Benchmark for ErNb6Sn5 (R-3m)

### Volume
| source | value | notes |
|---|---|---|
| r²SCAN | 20.84 Å³/atom | calculated |
| experiment | 20.46 Å³/atom | 293 K, diffraction |